| crystal | space group | method | volume per atom [Å³/atom] | experiment |
|---|---|---|---|---|
| K2NaSbS4 | I-42m | r²SCAN+rVV10 | 26.0 | - |
| BaPb2 | Pnma | DFT (r2SCAN) | 38.8 | - |
| Cs2Zn5As4 | Cmcm | DFT (r2SCAN) | 23.2 | - |
| Co3Ge2Si | P-6 | DFT (r2SCAN) | 13.1 | - |
| Hf3TaC4 | Pm-3m | DFT (r2SCAN) | 12.1 | - |
| Na3CaSi8 | P-4m2 | DFT (r2SCAN) | 19.8 | - |
| zinc antimonite | P42/mbc | DFT (r2SCAN) | 15.6 | volume = 15.28 Å³/atom (diffraction) |
| rhodium orthovanadate | P21 | r²SCANh | 10.1 | - |
| V6NiBe | Pm-3 | DFT (r2SCAN) | 12.3 | - |
| PbBi4Mg2Ti3O15 | P1 | hybrid DFT (HSE06) | 13.8 | - |
| CdIn2SnO6 | R3 | hybrid DFT (HSE06) | 12.7 | - |
| Hg2In4O2SeS4Cl2 | Pm | r²SCAN+rVV10 | 23.4 | - |